Relaxed structures from a DFT study of interstitial B in SrBi2Ta2O9 (Cmc21)

They can include metastable forms and reference structures, such as a clean host or a free molecule. Learned potentials proposed many of the starting structures, and made any amorphous part.

A periodic cell (BBi36O162Sr18Ta36, charge +2, atomic moments summing to 0.8 μB), relaxed in r2SCAN with forces of up to 0.12 eV/Å left:
253
Lattice="12.5713 8.3291 0 12.5713 -8.3291 0 0 0 -16.6749" pbc="T T T"
Bi 7.539 -1.208 -16.284
Bi 5.018 1.564 -16.305
Bi 20.089 1.562 -16.259
Bi 7.549 4.33 -16.276
Bi 17.581 4.33 -16.252
Bi 17.585 -1.248 -16.247
O 10.475 -2.678 -15.533
O 14.647 -2.705 -15.529
O 2.098 0.084 -15.527
O 23.027 0.103 -15.544
O 10.464 2.86 -15.53
O 14.666 2.869 -15.521
O 10.862 -5.489 -15.407
O 14.26 -5.499 -15.418
O 10.886 0.067 -15.405
O 14.237 0.053 -15.396
O 10.873 5.612 -15.391
O 14.278 5.619 -15.41
O 6.301 -2.684 -15.096
O 18.839 -2.695 -15.082
O 6.26 0.095 -15.107
O 18.865 0.088 -15.071
O 6.293 2.862 -15.099
O 18.808 2.866 -15.06
O 12.565 -7.173 -14.086
O 12.565 -1.631 -14.069
O 8.622 -0.995 -14.13
O 16.505 -1.015 -14.118
O 3.947 1.772 -14.123
O 21.187 1.778 -14.104
O 12.572 3.929 -14.083
O 8.618 4.537 -14.107
O 16.515 4.548 -14.096
Ta 10.47 -6.924 -14.012
Ta 14.668 -6.919 -14.024
Sr 12.571 -4.154 -13.992
Ta 10.474 -1.368 -14.016
Ta 14.654 -1.381 -14.007
Sr 12.556 1.405 -13.969
Ta 10.468 4.178 -14.016
Ta 14.657 4.187 -14.004
Sr 12.573 6.96 -13.99
Bi 7.535 -4.321 -13.533
Bi 17.587 -4.33 -13.52
Bi 5.013 -1.542 -13.521
Bi 20.107 -1.543 -13.52
Bi 7.529 1.231 -13.546
Bi 17.59 1.231 -13.522
O 10.446 -2.856 -12.755
O 23.026 -0.092 -12.769
O 10.452 2.691 -12.751
O 14.702 -2.851 -12.741
O 2.108 -0.064 -12.743
O 14.681 2.702 -12.741
O 10.875 -5.605 -12.625
O 14.281 -5.594 -12.634
O 10.863 -0.053 -12.621
O 14.27 -0.048 -12.623
O 10.873 5.493 -12.622
O 14.267 5.507 -12.625
O 6.292 -2.855 -12.333
O 18.836 -2.863 -12.326
O 6.259 -0.073 -12.339
O 18.855 -0.093 -12.332
O 6.306 2.704 -12.326
O 18.827 2.706 -12.342
O 3.949 -1.764 -11.358
O 8.635 -4.551 -11.31
O 16.528 -4.55 -11.337
O 12.591 -3.903 -11.325
O 21.187 -1.762 -11.327
O 8.61 0.993 -11.332
O 16.52 1.012 -11.313
O 12.561 1.63 -11.297
O 12.582 7.181 -11.311
Sr 12.601 -6.953 -11.242
Ta 10.483 -4.167 -11.245
Ta 14.674 -4.174 -11.23
Sr 12.573 -1.387 -11.207
Ta 10.461 1.381 -11.238
Ta 14.67 1.378 -11.233
Sr 12.571 4.157 -11.21
Ta 10.466 6.92 -11.248
Ta 14.667 6.939 -11.236
Bi 7.537 -1.171 -10.777
Bi 17.593 -1.189 -10.756
Bi 20.133 1.585 -10.779
Bi 7.527 4.326 -10.793
Bi 17.567 4.344 -10.816
Bi 5.016 1.585 -10.748
O 10.473 -2.695 -9.97
O 14.705 -2.699 -9.952
O 2.14 0.075 -9.954
O 23.062 0.09 -10.003
O 10.421 2.865 -9.976
O 14.681 2.856 -9.963
O 10.949 -5.487 -9.865
O 14.283 -5.505 -9.846
O 10.861 0.064 -9.845
O 14.28 0.055 -9.842
O 10.865 5.613 -9.848
O 14.281 5.604 -9.85
O 6.246 -2.658 -9.578
O 18.831 -2.701 -9.569
O 18.867 0.121 -9.564
O 6.308 2.872 -9.553
O 18.844 2.914 -9.621
O 6.258 0.094 -9.55
O 21.255 1.822 -8.671
O 8.612 -1.033 -8.559
O 3.967 1.786 -8.556
O 12.604 -7.207 -8.541
Ta 10.553 -6.923 -8.511
O 12.583 -1.609 -8.539
Ta 10.471 -1.359 -8.467
Ta 14.679 -1.366 -8.453
O 16.527 -0.976 -8.528
O 12.553 3.918 -8.544
Ta 10.476 4.17 -8.464
Ta 14.679 4.178 -8.461
O 16.519 4.543 -8.547
O 8.62 4.587 -8.532
Sr 12.581 6.933 -8.453
Sr 12.596 -4.129 -8.444
Ta 2.129 1.402 -8.447
Sr 12.574 1.395 -8.433
Bi 7.517 -4.156 -8.157
Bi 17.614 -4.308 -7.984
Bi 20.147 -1.647 -8.037
Bi 5.008 -1.533 -7.994
Bi 7.531 1.222 -7.979
Bi 17.613 1.246 -8.038
O 14.663 -2.857 -7.172
O 10.502 -2.837 -7.194
O 2.186 -0.083 -7.166
O 23.064 -0.082 -7.226
O 10.43 2.695 -7.191
O 14.663 2.702 -7.184
O 10.911 -5.619 -7.08
O 14.262 -5.608 -7.064
O 10.864 -0.049 -7.072
O 14.271 -0.049 -7.06
O 10.896 5.49 -7.073
O 14.256 5.503 -7.071
O 18.98 2.692 -6.94
O 6.285 -2.847 -6.827
O 18.825 -2.826 -6.776
O 6.25 -0.07 -6.772
O 18.951 -0.012 -6.8
O 6.31 2.701 -6.786
Bi 20.613 1.509 -6.117
O 8.65 -4.582 -5.96
O 16.519 -4.56 -5.772
O 21.206 -1.751 -5.832
O 8.618 0.97 -5.761
O 16.534 1.039 -5.782
O 12.594 7.189 -5.761
Sr 12.566 -6.949 -5.658
Ta 10.487 -4.155 -5.705
Ta 14.685 -4.176 -5.677
O 12.552 -3.947 -5.702
O 3.942 -1.929 -5.712
Sr 12.571 -1.391 -5.664
Ta 10.476 1.38 -5.678
Ta 14.684 1.377 -5.681
O 12.551 1.626 -5.749
Sr 12.57 4.137 -5.657
Ta 10.486 6.91 -5.704
Ta 14.657 6.91 -5.671
Bi 7.584 -1.15 -5.181
Bi 17.717 -1.047 -5.15
Bi 5.067 1.605 -5.23
Bi 7.546 4.41 -5.151
Bi 17.631 4.412 -5.196
O 23.004 0.077 -4.456
O 10.413 -2.696 -4.417
O 14.698 -2.706 -4.402
O 2.095 0.067 -4.39
O 10.441 2.859 -4.408
O 14.657 2.853 -4.406
O 10.732 -5.507 -4.288
O 14.255 -5.522 -4.284
O 10.872 0.05 -4.289
O 14.266 0.052 -4.295
O 10.875 5.608 -4.295
O 14.233 5.601 -4.281
O 6.361 -2.742 -3.963
O 18.893 -2.559 -3.973
O 6.277 0.107 -3.997
O 6.296 2.914 -3.993
O 19.042 0.265 -3.813
B 19.771 1.501 -3.765
O 18.994 2.679 -3.775
O 16.517 4.553 -3.062
O 12.438 -7.173 -2.967
O 12.568 -1.639 -2.973
O 8.621 -0.983 -3.009
O 16.529 -0.946 -3.005
O 21.003 1.534 -3.048
O 8.621 4.575 -2.993
Sr 12.529 -4.167 -2.887
Ta 10.47 -1.372 -2.901
Ta 14.679 -1.37 -2.909
Ta 2.148 1.416 -2.907
Sr 12.566 1.397 -2.893
Ta 23.037 1.361 -2.919
O 3.963 1.753 -2.936
O 12.564 3.916 -2.943
Ta 10.469 4.178 -2.895
Ta 14.671 4.175 -2.901
Sr 12.567 6.941 -2.869
Bi 17.604 -4.304 -2.37
Bi 5.019 -1.522 -2.395
Bi 7.527 1.237 -2.409
Bi 7.508 -4.241 -2.312
Bi 20.14 -1.531 -2.31
Bi 17.424 1.251 -2.159
O 10.428 -2.857 -1.635
O 14.692 -2.847 -1.633
O 2.039 -0.061 -1.638
O 22.947 -0.112 -1.648
O 10.436 2.693 -1.63
O 14.742 2.689 -1.631
O 10.704 -5.623 -1.521
O 14.231 -5.611 -1.531
O 10.868 -0.052 -1.502
O 14.279 -0.052 -1.51
O 10.851 5.499 -1.5
O 14.279 5.497 -1.507
O 18.838 -2.863 -1.176
O 6.269 -2.834 -1.196
O 6.264 -0.077 -1.217
O 6.294 2.697 -1.206
O 18.827 -0.073 -1.133
O 18.786 2.736 -1.1
O 3.943 -1.703 -0.266
O 16.498 -4.553 -0.247
O 12.546 -3.952 -0.238
O 8.605 1.016 -0.199
O 12.579 1.652 -0.213
O 12.548 7.185 -0.202
Sr 12.55 -6.939 -0.103
O 8.573 -4.477 -0.127
Ta 10.435 -4.169 -0.107
Ta 14.646 -4.177 -0.136
O 21.179 -1.78 -0.145
Sr 12.559 -1.415 -0.106
O 16.495 1.013 -0.135
Ta 10.444 1.375 -0.123
Ta 14.596 1.385 -0.093
Sr 12.558 4.177 -0.097
Ta 10.464 6.929 -0.104
Ta 14.659 6.94 -0.126

A periodic cell (BBi16O72Sr8Ta16, charge +3), relaxed in r2SCAN with forces of up to 0.61 eV/Å left:
113
Lattice="0 0 -11.1166 0 11.1055 -5.5583 12.5713 -2.7764 0" pbc="T T T"
O 10.439 8.421 -15.523
O 1.735 8.411 -15.378
O 6.371 8.317 -15.135
O 8.576 4.411 -14.224
O 3.975 7.288 -14.086
O 12.525 4.04 -13.987
Ta 10.449 4.185 -13.991
Sr 12.537 6.949 -13.966
Ta 2.13 6.983 -13.979
Bi 7.651 6.57 -13.882
Bi 4.987 4.03 -13.529
Bi 5.235 9.479 -13.471
O 10.427 2.707 -12.722
O 2.101 5.483 -12.745
O 10.399 8.277 -12.742
O 1.695 2.732 -12.596
O 10.609 5.542 -12.573
O 1.708 8.305 -12.586
O 6.369 5.44 -12.448
O 6.74 8.147 -12.434
O 6.248 2.735 -12.247
O 8.604 1.01 -11.275
O 3.95 3.842 -11.31
O 12.435 7.172 -11.278
O 4.005 9.283 -11.285
Sr 12.559 -1.381 -11.175
Ta 10.468 1.406 -11.197
Ta 2.079 4.161 -11.216
Sr 12.519 4.213 -11.209
O 0.004 4.47 -11.248
O 8.407 6.954 -11.192
Ta 10.502 7.02 -11.203
B 7.254 7.676 -11.205
Ta 2.199 9.695 -11.218
Bi 7.367 4.207 -10.816
Bi 7.582 -1.2 -10.736
Bi 4.92 1.492 -10.716
Bi 4.643 6.823 -10.575
O 6.521 7.989 -10.082
O 2.088 0.112 -9.956
O 2.216 5.696 -9.99
O 10.432 2.887 -9.931
O 10.425 8.481 -9.941
O 10.884 0.076 -9.828
O 1.706 2.86 -9.808
O 10.707 5.644 -9.82
O 1.676 8.426 -9.838
O 6.052 5.439 -9.555
O 6.208 0.02 -9.517
O 6.258 2.75 -9.531
O 8.606 -0.959 -8.643
O 3.945 7.347 -8.619
O 12.547 -1.607 -8.492
Ta 10.447 -1.352 -8.451
O 3.931 1.716 -8.534
O 0.026 6.729 -8.55
Ta 2.067 1.409 -8.41
Sr 12.549 1.408 -8.419
Ta 10.371 4.208 -8.434
O 8.532 4.484 -8.394
Ta 2 6.967 -8.42
Sr 12.547 6.971 -8.418
Bi 7.486 1.273 -8.072
Bi 4.926 3.938 -7.952
Bi 7.501 6.661 -7.948
Bi 4.937 9.635 -7.799
O 2.062 -0.089 -7.158
O 10.482 2.726 -7.174
O 2.132 5.481 -7.187
O 10.455 8.28 -7.173
O 10.873 5.518 -7.059
O 10.79 -0.039 -7.037
O 1.712 2.738 -7.032
O 1.727 8.283 -7.04
O 6.264 8.231 -6.866
O 6.362 -0.074 -6.763
O 6.251 2.671 -6.766
O 6.175 5.437 -6.767
O 12.568 1.64 -5.773
O 8.579 6.58 -5.821
O 3.955 9.43 -5.836
Ta 10.555 1.434 -5.659
O 3.941 3.788 -5.697
Ta 10.424 6.94 -5.675
O 0.009 9.955 -5.736
Sr 12.567 -1.371 -5.636
O 8.615 1.185 -5.642
Ta 2.102 4.176 -5.638
Sr 12.554 4.204 -5.603
Ta 2.042 9.748 -5.643
Bi 7.472 4.152 -5.305
Bi 5.027 7.075 -5.227
Bi 7.804 -0.76 -5.147
Bi 4.95 1.549 -5.12
O 2.095 0.099 -4.417
O 10.565 2.885 -4.385
O 2.035 5.669 -4.386
O 10.869 0.086 -4.276
O 1.67 2.86 -4.262
O 10.813 5.646 -4.262
O 6.235 5.57 -4.091
O 6.253 2.856 -3.977
O 6.286 0.126 -3.948
O 12.558 -1.607 -2.953
O 3.934 1.763 -2.991
O 8.641 -0.861 -2.928
Ta 2.068 1.416 -2.885
Ta 10.491 -1.325 -2.846
Sr 0.002 4.241 -2.835
Bi 7.527 1.27 -2.327
O 2.099 -0.077 -1.637
O 10.908 -0.01 -1.465
O 6.21 -0.027 -1.149

A periodic cell (BBi16O72Sr8Ta16, charge +3), relaxed in HSE06 with forces of up to 0.27 eV/Å left:
113
Lattice="0 0 -11.1166 0 11.1055 -5.5583 12.5713 -2.7764 0" pbc="T T T"
O 10.476 8.383 -15.487
O 1.659 8.363 -15.419
O 6.281 8.415 -15.168
O 8.651 4.506 -14.258
O 3.914 7.347 -14.166
O 12.553 3.955 -14.039
Ta 10.492 4.17 -14.012
Sr 12.56 6.949 -14.008
Ta 2.084 6.968 -13.994
Bi 7.564 6.946 -13.786
Bi 5.012 9.534 -13.56
Bi 4.986 3.783 -13.461
O 10.433 2.752 -12.704
O 2.102 5.495 -12.718
O 10.442 8.272 -12.702
O 1.638 2.764 -12.623
O 10.759 5.537 -12.612
O 1.694 8.309 -12.63
O 6.292 8.239 -12.449
O 6.365 2.631 -12.346
O 6.809 5.614 -12.233
O 12.532 1.65 -11.3
O 3.926 3.705 -11.347
O 12.516 7.174 -11.294
O 3.913 9.331 -11.316
Sr 12.552 -1.41 -11.214
Ta 10.575 1.376 -11.215
Ta 2.116 4.148 -11.227
Sr 12.561 4.17 -11.209
Ta 10.547 6.943 -11.207
Ta 2.076 9.726 -11.217
O 8.588 1.315 -11.145
B 7.349 6.102 -11.065
O 8.564 6.738 -11.105
Bi 7.832 3.358 -10.87
Bi 7.509 -1.212 -10.728
Bi 4.8 7.297 -10.669
Bi 4.902 1.447 -10.586
O 2.11 5.61 -9.957
O 2.077 0.049 -9.938
O 10.842 0.038 -9.852
O 1.659 2.823 -9.864
O 10.511 2.87 -9.939
O 6.61 5.935 -9.922
O 1.673 8.39 -9.875
O 10.531 8.416 -9.934
O 10.84 5.608 -9.836
O 6.319 2.718 -9.586
O 6.151 8.561 -9.627
O 6.217 -0.001 -9.534
O 3.906 1.714 -8.621
O 3.918 7.348 -8.641
O 12.561 -1.627 -8.515
O 8.611 -1.061 -8.532
O 8.618 4.416 -8.472
O 0.045 6.726 -8.53
Ta 10.451 -1.385 -8.429
Ta 2.019 1.406 -8.447
Sr 12.565 1.416 -8.418
Ta 10.437 4.186 -8.427
Ta 2.027 6.95 -8.444
Sr 12.567 6.962 -8.407
Bi 7.535 1.157 -7.863
Bi 7.608 6.713 -7.863
Bi 5.013 9.526 -7.889
Bi 4.977 3.963 -7.827
O 10.563 2.713 -7.154
O 2.116 5.512 -7.167
O 10.468 8.294 -7.165
O 2.054 -0.045 -7.142
O 10.87 -0.043 -7.074
O 1.71 2.74 -7.087
O 10.877 5.525 -7.079
O 1.721 8.303 -7.08
O 6.254 5.439 -6.872
O 6.216 2.588 -6.783
O 6.279 8.198 -6.787
O 6.225 -0.111 -6.74
O 3.944 3.827 -5.882
O 8.638 1.064 -5.797
O 0.044 4.377 -5.75
O 8.646 6.559 -5.783
O 12.569 7.19 -5.767
Ta 10.481 1.377 -5.674
Ta 2.061 4.17 -5.661
Sr 12.558 4.154 -5.661
Ta 10.503 6.934 -5.663
O 3.935 9.317 -5.723
Ta 2.084 9.697 -5.655
Sr 0.004 1.412 -5.645
Bi 7.472 -1.291 -5.235
Bi 5.037 1.538 -5.206
Bi 4.976 7.114 -5.192
Bi 7.567 4.32 -5.076
O 2.091 0.072 -4.36
O 10.53 2.822 -4.38
O 2.084 5.61 -4.372
O 10.888 0.053 -4.291
O 1.746 2.816 -4.305
O 10.893 5.607 -4.299
O 6.31 0.144 -4.051
O 6.245 2.869 -4.009
O 6.333 5.735 -4.008
O 8.623 -1.021 -3.05
Ta 10.465 -1.375 -2.903
O 0.014 1.2 -2.917
Ta 2.059 1.418 -2.853
O 3.924 1.913 -2.861
Sr -0.001 4.192 -2.896
Bi 7.574 1.061 -2.547
O 2.13 -0.044 -1.594
O 10.766 -0.009 -1.501
O 6.372 -0.152 -1.273

A periodic cell (BBi16O72Sr8Ta16, charge +2, net moment 1 μB), relaxed in HSE06 with forces of up to 0.15 eV/Å left:
113
Lattice="0 0 -11.1166 0 11.1055 -5.5583 12.5713 -2.7764 0" pbc="T T T"
O 10.533 8.386 -15.514
O 1.7 8.352 -15.441
O 6.224 8.515 -15.079
O 8.688 4.603 -14.217
O 12.567 3.913 -14.129
Ta 10.551 4.177 -14.057
O 3.914 7.325 -14.087
Ta 2.078 6.957 -13.999
Sr 0.011 9.743 -14.016
Bi 7.514 6.969 -13.656
Bi 5.05 4.026 -13.503
Bi 4.975 9.564 -13.414
O 10.486 2.684 -12.79
O 2.067 5.493 -12.724
O 10.921 5.481 -12.651
O 10.533 8.258 -12.75
O 1.679 2.728 -12.642
O 1.645 8.285 -12.646
O 6.438 5.466 -12.457
O 6.383 2.778 -12.312
O 6.246 8.211 -12.348
Bi 8.056 4.289 -11.659
O 8.679 6.525 -11.513
O 8.657 0.98 -11.41
Ta 10.514 1.357 -11.256
O 12.548 1.607 -11.322
O 3.933 3.844 -11.323
Ta 10.501 6.934 -11.256
O 3.912 9.151 -11.308
O 0.003 9.933 -11.263
Sr 0.009 1.357 -11.215
Ta 2.087 4.142 -11.236
Sr 12.553 4.132 -11.212
Ta 2.079 9.679 -11.22
Bi 5.109 7.125 -10.704
Bi 7.545 -1.1 -10.642
Bi 5.134 1.765 -10.619
O 10.427 2.829 -10.007
O 10.422 8.38 -9.975
O 2.068 0.028 -9.945
O 10.873 0.03 -9.869
O 1.703 2.795 -9.876
O 1.992 5.591 -9.935
O 10.754 5.564 -9.869
O 1.647 8.331 -9.854
O 6.349 0.266 -9.527
O 6.35 8.335 -9.51
O 6.482 3.073 -9.341
B 7.216 4.29 -9.306
O 6.466 5.472 -9.347
O 8.649 -1.06 -8.56
O 3.944 1.798 -8.597
O 8.444 4.314 -8.609
O 3.929 7.249 -8.593
Ta 10.495 -1.371 -8.457
O 0.036 1.164 -8.512
Ta 2.102 1.395 -8.451
O 12.428 3.914 -8.495
Ta 10.463 4.125 -8.464
Sr 0.014 4.151 -8.453
Ta 2.118 6.945 -8.468
Sr 12.529 6.912 -8.441
Bi 7.515 1.262 -7.807
Bi 7.486 6.869 -7.836
Bi 5.007 9.605 -7.846
Bi 4.875 4.05 -7.67
O 2.152 -0.096 -7.163
O 10.373 2.653 -7.207
O 2.08 5.477 -7.18
O 10.439 8.238 -7.196
O 10.876 -0.053 -7.079
O 1.733 2.721 -7.079
O 10.704 5.477 -7.1
O 1.682 8.259 -7.108
O 6.276 -0.134 -6.732
O 6.204 2.662 -6.694
O 6.219 5.506 -6.682
O 6.244 8.255 -6.741
O 12.567 1.628 -5.781
O 12.564 7.141 -5.819
O 3.911 9.366 -5.846
O 8.629 0.957 -5.685
Sr 0.004 1.361 -5.677
Ta 10.468 1.354 -5.671
O 3.904 3.822 -5.71
Sr 12.564 4.165 -5.696
O 8.606 6.618 -5.661
Ta 10.454 6.937 -5.673
Ta 2.052 9.701 -5.684
Ta 2.015 4.162 -5.648
Bi 7.568 -1.198 -5.122
Bi 5.016 1.565 -5.06
Bi 7.535 4.401 -5.107
Bi 4.98 7.167 -5.119
O 2.149 0.03 -4.393
O 10.492 2.837 -4.436
O 2.075 5.602 -4.378
O 10.906 0.027 -4.311
O 1.663 2.795 -4.31
O 10.925 5.594 -4.334
O 6.289 0.08 -3.979
O 6.255 2.93 -3.952
O 6.276 5.742 -3.986
O 12.561 -1.675 -2.996
O 8.65 -0.964 -3.001
O 3.918 1.788 -2.964
Ta 10.505 -1.392 -2.904
Ta 2.08 1.39 -2.89
Sr 12.57 1.392 -2.873
Bi 7.586 1.129 -2.39
O 2.086 -0.067 -1.623
O 10.903 -0.082 -1.533
O 6.255 -0.062 -1.208

A periodic cell (BBi16O72Sr8Ta16, charge +1), relaxed in HSE06 with forces of up to 0.25 eV/Å left:
113
Lattice="0 0 -11.1166 0 11.1055 -5.5583 12.5713 -2.7764 0" pbc="T T T"
O 10.521 8.398 -15.522
O 1.702 8.365 -15.437
O 6.235 8.511 -15.094
O 8.736 4.688 -14.381
O 12.567 3.925 -14.143
O 3.907 7.323 -14.083
Ta 10.538 4.187 -14.047
Ta 2.069 6.962 -14.002
Sr 0.015 9.748 -14.004
Bi 7.543 6.908 -13.631
Bi 5.068 4.025 -13.499
Bi 4.971 9.516 -13.379
O 10.545 2.65 -12.831
O 10.526 8.258 -12.757
O 2.054 5.493 -12.728
O 10.926 5.489 -12.653
O 1.675 2.731 -12.633
O 1.643 8.284 -12.64
O 6.453 5.438 -12.438
O 6.358 2.74 -12.291
O 6.256 8.17 -12.336
Bi 8.093 4.211 -11.6
O 8.675 6.529 -11.499
O 8.659 1.011 -11.42
Ta 10.512 1.367 -11.265
O 12.55 1.614 -11.299
O 3.932 3.871 -11.313
Ta 10.492 6.937 -11.253
O 12.565 7.161 -11.258
O 3.906 9.216 -11.334
Sr 0.009 1.365 -11.207
Sr 12.549 4.142 -11.193
Ta 2.083 4.15 -11.234
Ta 2.084 9.685 -11.217
Bi 5.205 6.992 -10.674
Bi 7.522 -1.11 -10.643
Bi 5.125 1.775 -10.598
O 10.404 2.855 -10.03
O 10.426 8.394 -9.979
O 2.077 0.04 -9.95
O 10.863 0.047 -9.864
O 1.707 2.805 -9.87
O 1.999 5.6 -9.937
O 10.746 5.578 -9.862
O 1.657 8.343 -9.847
O 6.356 0.283 -9.534
B 7.238 4.297 -9.481
O 6.36 8.325 -9.508
O 6.393 3.106 -9.296
O 6.426 5.518 -9.341
O 8.648 -1.047 -8.553
O 3.93 1.804 -8.565
O 8.431 4.335 -8.587
O 3.926 7.233 -8.571
Ta 10.488 -1.363 -8.457
O 0.026 1.169 -8.527
O 12.423 3.914 -8.511
Ta 10.418 4.132 -8.459
Ta 2.113 6.947 -8.464
Ta 2.092 1.398 -8.447
Sr 0.007 4.165 -8.444
Sr 12.521 6.906 -8.439
Bi 5.018 9.573 -7.872
Bi 7.51 1.26 -7.801
Bi 7.506 6.842 -7.837
Bi 4.909 4.041 -7.705
O 2.119 -0.089 -7.168
O 10.369 2.643 -7.224
O 2.066 5.475 -7.176
O 10.44 8.23 -7.201
O 10.878 -0.058 -7.073
O 1.71 2.722 -7.072
O 10.71 5.471 -7.094
O 1.676 8.261 -7.103
O 6.286 -0.152 -6.735
O 6.187 2.639 -6.682
O 6.218 5.516 -6.684
O 6.257 8.244 -6.746
O 3.908 9.353 -5.856
O 12.555 1.63 -5.773
O -0.001 9.94 -5.829
Sr 12.567 -1.414 -5.667
O 8.632 0.954 -5.689
Ta 10.472 1.362 -5.665
O 3.895 3.799 -5.687
Sr 12.564 4.162 -5.697
O 8.623 6.594 -5.664
Ta 10.467 6.933 -5.663
Ta 2.061 9.707 -5.686
Ta 2.027 4.159 -5.648
Bi 7.559 -1.2 -5.12
Bi 5.005 1.577 -5.056
Bi 7.559 4.399 -5.134
Bi 5.006 7.157 -5.122
O 10.489 2.852 -4.45
O 2.143 0.047 -4.396
O 2.073 5.608 -4.382
O 10.9 0.035 -4.299
O 1.647 2.802 -4.303
O 10.979 5.613 -4.333
O 6.28 0.071 -3.979
O 6.277 5.718 -3.988
O 6.271 2.917 -3.934
O 12.563 -1.676 -2.987
O 8.652 -0.975 -2.996
O 3.908 1.804 -2.966
Ta 10.498 -1.392 -2.896
Ta 2.073 1.395 -2.889
Sr 12.568 1.404 -2.873
Bi 7.561 1.147 -2.379
O 2.095 -0.065 -1.628
O 10.906 -0.092 -1.518
O 6.255 -0.086 -1.213

A periodic cell (BBi16O72Sr8Ta16, charge +2, net moment 1 μB), relaxed in HSE06 with forces of up to 0.11 eV/Å left:
113
Lattice="0 0 -11.1166 0 11.1055 -5.5583 12.5713 -2.7764 0" pbc="T T T"
O 10.463 8.368 -15.484
O 1.659 8.36 -15.417
O 6.249 8.442 -15.133
O 8.648 4.518 -14.264
O 3.902 7.369 -14.142
O 12.548 3.941 -14.042
Ta 10.469 4.166 -14.007
Sr 12.553 6.936 -13.999
Ta 2.081 6.965 -13.991
Bi 7.52 6.991 -13.8
Bi 5.016 9.585 -13.565
Bi 5.061 3.829 -13.387
O 10.415 2.719 -12.711
O 2.116 5.487 -12.722
O 10.428 8.264 -12.706
O 1.639 2.734 -12.628
O 10.796 5.522 -12.624
O 1.67 8.298 -12.623
O 6.273 8.287 -12.428
O 6.339 2.595 -12.25
O 6.662 5.659 -12.317
O 8.7 0.896 -11.369
O 12.568 1.639 -11.325
O 3.903 3.704 -11.34
O 12.508 7.173 -11.272
O 3.906 9.346 -11.345
Sr 0.007 1.343 -11.215
Ta 10.568 1.326 -11.246
Ta 2.08 4.148 -11.228
Sr 12.557 4.156 -11.225
O 8.56 6.614 -11.222
Ta 10.513 6.933 -11.217
Ta 2.074 9.723 -11.219
B 7.332 5.963 -11.134
Bi 7.589 -1.122 -10.739
Bi 4.861 7.309 -10.738
Bi 4.928 1.536 -10.624
Bi 7.931 3.444 -10.501
O 10.5 2.805 -9.954
O 2.087 5.599 -9.95
O 6.588 5.963 -9.973
O 2.07 0.043 -9.938
O 10.91 0.013 -9.861
O 1.66 2.808 -9.858
O 10.834 5.577 -9.859
O 1.674 8.374 -9.871
O 10.465 8.38 -9.932
O 6.291 0.104 -9.558
O 6.146 8.588 -9.622
O 6.144 2.889 -9.481
O 8.644 -0.991 -8.557
O 3.895 1.712 -8.572
O 3.919 7.319 -8.648
O 12.553 -1.648 -8.511
O 8.65 4.365 -8.538
O 0.014 6.704 -8.545
Ta 2.072 6.947 -8.45
Ta 10.476 -1.376 -8.43
Ta 2.032 1.398 -8.44
Sr 0.002 4.176 -8.423
Ta 10.524 4.166 -8.421
Sr 0.003 9.727 -8.424
Bi 7.516 1.214 -7.854
Bi 7.576 6.763 -7.872
Bi 5.032 9.568 -7.912
Bi 4.929 3.964 -7.834
O 10.554 2.701 -7.155
O 2.113 5.499 -7.171
O 10.495 8.276 -7.163
O 2.032 -0.063 -7.148
O 10.884 -0.048 -7.072
O 1.699 2.738 -7.079
O 10.871 5.504 -7.085
O 1.709 8.283 -7.083
O 6.275 5.427 -6.915
O 6.249 -0.107 -6.75
O 6.247 8.18 -6.817
O 6.192 2.631 -6.739
O 8.642 1.057 -5.798
O 3.922 3.804 -5.787
O 8.644 6.574 -5.825
O 12.566 7.168 -5.766
Ta 10.489 1.369 -5.666
Ta 2.061 4.166 -5.65
O 0.025 4.386 -5.744
Ta 10.498 6.935 -5.659
O 3.928 9.309 -5.722
Ta 2.084 9.695 -5.658
Sr 0.009 1.388 -5.649
Sr 12.569 4.149 -5.638
Bi 7.469 -1.207 -5.201
Bi 4.97 7.157 -5.188
Bi 5.011 1.591 -5.127
Bi 7.537 4.328 -5.104
O 2.136 0.065 -4.373
O 10.522 2.809 -4.375
O 2.07 5.616 -4.374
O 10.89 0.024 -4.309
O 1.71 2.811 -4.301
O 10.885 5.588 -4.311
O 6.333 5.759 -4.051
O 6.309 0.167 -4.004
O 6.253 2.916 -3.977
O 8.657 -0.985 -2.964
O 0.03 1.133 -2.981
Ta 10.484 -1.382 -2.899
Ta 2.067 1.412 -2.864
O 3.922 1.929 -2.891
Sr 0.008 4.191 -2.903
Bi 7.599 1.132 -2.42
O 2.131 -0.059 -1.599
O 10.945 -0.046 -1.54
O 6.349 -0.16 -1.258
